DFT (LDA) run on triclinic ordered PbSnS₁.₅Te₀.₅ (space group P-1), neutral sulfur on the lead site (SPb), 32-atom supercell, elemental reference states (remark: doubtful: it includes the strain energy of another functional's geometry) finished: defect formation energy = 1.65 eV
r²SCAN+SOC run on orthorhombic SrCu (space group Pnma), neutral copper vacancy (VCu) (site 2 of 2), periodic cell with 32 atoms finished: density of states within about 0.4 eV of the Fermi level = 0.555 states/eV per atom
DFT-PBEsol run on hexagonal Ti₂Al(10-10) (space group P6₃/mmc), 15.6 Å thick film finished: work function = 3.95 eV
r²SCAN+rVV10 run on orthorhombic TiAl₂ (space group Cmmm), cobalt on the aluminum site (CoAl) (site 3 of 3), site fraction 1/24 finished: density of states within about 0.4 eV of the Fermi level = 0.519 states/eV per atom
BEEF-vdW run on hexagonal Zr₄SnC₂Se (space group P-6m2), neutral zirconium vacancy (VZr) (site 2 of 2), periodic cell with 32 atoms (remark: doubtful) finished: density of states within about 0.4 eV of the Fermi level = 0.300 states/eV per atom
DFT-HSE06 run on tetragonal ZrWO₄(110) (space group I4₁/amd), 3.5 Å thick film finished: ionization energy = 3.71 eV
DFT-r2SCAN run on hexagonal YPt₂Ni₃ (space group P6/mmm), neutral nickel on the platinum site (NiPt), periodic cell with 36 atoms finished: density of states within about 0.4 eV of the Fermi level = 0.803 states/eV per atom, spin polarisation near the Fermi level = -45.69 %, largest spin moment on one atom = 0.645 μB
r²SCAN+SOC run on tetragonal GaO (space group P4₁2₁2) finished: volume = 16.0 Å³/atom
optPBE-vdW run on orthorhombic Mg₂AuAl (space group Fmmm) finished: density of states within about 0.4 eV of the Fermi level = 0.364 states/eV per atom, energy of mixing from Mg3Al and Au3Al in the I4/mmm structure = -243.9 meV/atom
DFT-PBEsol run on rhombohedral In₂CoNiSb₂ (space group R3m) finished: calculated band gap = 0.00 eV
DFT-PBEsol run on monoclinic Ga₂S₃ (space group Cm) finished: volume = 23.5 Å³/atom; vs expt.: Ga2S3 (Cc): volume = 21.34 Å³/atom (294 K, diffraction)
r²SCAN-L run on monoclinic CoRhAs₂ (space group P2₁/m) finished: density of states within about 0.2 eV of the Fermi level = 0.621 states/eV per atom